rock-salt CaSe [Fm-3m] by r2SCAN meta-GGA → volume per atom 26.2 Å^3/atom
hexagonal Li3P [P63/mmc], +1% biaxial strain in the (11-20) plane by PET-OMat-S (machine-learned potential) → volume per atom 14.9 Å^3/atom; vs lab value: unstrained Li3P (P63/mmc): volume = 14.63 Å³/atom (167 K, diffraction)
brucite MgH2O2 [P-3m1], +3% biaxial strain in the (0001) plane by r2SCAN+rVV10 → volume per atom 8.1 Å^3/atom; vs lab value: unstrained MgH2O2 (P-3m1): volume = 8.20 Å³/atom (diffraction)
rock-salt LaS [Fm-3m], +2% biaxial strain in the (001) plane by optB88-vdW → volume per atom 26.6 Å^3/atom; vs lab value: unstrained LaS (Fm-3m): volume = 25.08 Å³/atom (diffraction)
NaInO2 [R-3m], +0.5% uniaxial strain along [0001] by PET-OMat-S (machine-learned potential) → volume per atom 13.0 Å^3/atom
K2NiF4-type barium orthostannate, at 3 gigapascals by GGA-PBEsol → volume per atom 15.8 Å^3/atom; vs lab value: Ba2SnO4 (I4/mmm) at ambient pressure: volume = 16.17 Å³/atom (diffraction)
B1 Ga1 P1 Sb1 [P3m1] by AM05 → volume per atom 19.3 Å^3/atom
Co2 Rh1 Ta1 [P4/mmm] by r2SCAN meta-GGA → volume per atom 12.7 Å^3/atom
BaCu2S2 [I4/mmm] by PET-OMat-S (machine-learned potential) → volume per atom 19.4 Å^3/atom; vs lab value: BaCu2S2 (Pnma): volume = 19.67 Å³/atom (diffraction)
Au1 Cu1 Sn2 [P-3m1] by MACE-MPA-0 (machine-learned potential) → volume per atom 21.5 Å^3/atom
rock-salt sodium fluoride by GGA-PBEsol → volume per atom 12.5 Å^3/atom; vs lab value: volume = 12.49 Å³/atom (341 K, diffraction)
antifluorite potassium selenide, at 3 gigapascals by PET-OMat-S (machine-learned potential) → volume per atom 33.8 Å^3/atom; vs lab value: K2Se (Fm-3m) at ambient pressure: volume = 37.69 Å³/atom (diffraction)
Au1 Ba1 P1 [P63/mmc] by PET-OMAD-S (machine-learned potential) → volume per atom 24.9 Å^3/atom
vanadium (V) [Im-3m], +0.75% (110) biaxial strain by GGA-PBEsol → volume per atom 13.0 Å^3/atom; vs lab value: unstrained V (Im-3m): volume = 13.88 Å³/atom (diffraction)
fcc lanthanum trihydride by r2SCAN meta-GGA → volume per atom 10.8 Å^3/atom
AlBNP [P3m1], at 4 GPa by PET-OMat-S+D3(BJ) (machine-learned potential) → volume per atom 11.1 Å^3/atom
layered lithium cobalt oxide by GGA-PBEsol → volume per atom 7.9 Å^3/atom; vs lab value: volume = 8.06 Å³/atom (diffraction)
zinc-blende indium phosphide, uniaxially strained by +2% along [111] by GFN1-xTB (tight binding) → volume per atom 26.9 Å^3/atom; vs lab value: unstrained InP (F-43m): volume = 25.03 Å³/atom (diffraction)
AlB2-type ZrB2 [P6/mmm], at 7.5 GPa by r2SCAN meta-GGA → volume per atom 10.0 Å^3/atom; vs lab value: ZrB2 (P6/mmm) at ambient pressure: volume = 10.18 Å³/atom (diffraction)
beta-Li3N [P63/mmc], +3% uniaxial strain along [1-100] by PET-MAD-S 1.6+D3(BJ) (machine-learned potential) → volume per atom 8.2 Å^3/atom; vs lab value: unstrained Li3N (P6/mmm): volume = 11.36 Å³/atom (diffraction)
bct tin [I4/mmm] by GGA-PBE → volume per atom 27.8 Å^3/atom; vs lab value: volume = 29.51 Å³/atom (diffraction)
cubic boron arsenide, +2% (001) biaxial strain by PBE+D4 → volume per atom 14.0 Å^3/atom; vs lab value: unstrained BAs (F-43m): volume = 13.63 Å³/atom (diffraction)
ordered InP0.5As0.5 [P-4m2] by GGA-PBE → volume per atom 27.9 Å^3/atom
beta-silicon nitride [P63/m], initial space group P63/m by r2SCAN meta-GGA → volume per atom 10.4 Å^3/atom; vs lab value: volume = 10.39 Å³/atom (200 K, diffraction)
α-Ti [P63/mmc], -1.6% biaxial strain in the (0001) plane by AM05 → volume per atom 16.4 Å^3/atom; vs lab value: unstrained Ti (P63/mmc): volume = 17.64 Å³/atom (diffraction)
ceria (CeO2) [Fm-3m] by r2SCAN meta-GGA → volume per atom 13.5 Å^3/atom; vs lab value: volume = 13.20 Å³/atom (diffraction)
Mo2 Ta1 Ti1 [Fm-3m] by r2SCAN meta-GGA → volume per atom 16.2 Å^3/atom
sphalerite-type cadmium telluride by PET-OMat-S (machine-learned potential) → volume per atom 36.4 Å^3/atom; vs lab value: volume = 34.01 Å³/atom (diffraction)
CoGe [Pm-3m] by GGA-PBEsol → volume per atom 12.0 Å^3/atom
WC-type tantalum nitride by DFT-LDA → volume per atom 10.4 Å^3/atom; vs lab value: volume = 10.78 Å³/atom (diffraction)
antifluorite Na2S [Fm-3m] by GGA-PBEsol → volume per atom 22.9 Å^3/atom; vs lab value: volume = 23.39 Å³/atom (diffraction)
marcasite-type ruthenium ditelluride [Pnnm] by GGA-PBEsol → volume per atom 22.8 Å^3/atom; vs lab value: volume = 22.66 Å³/atom (diffraction)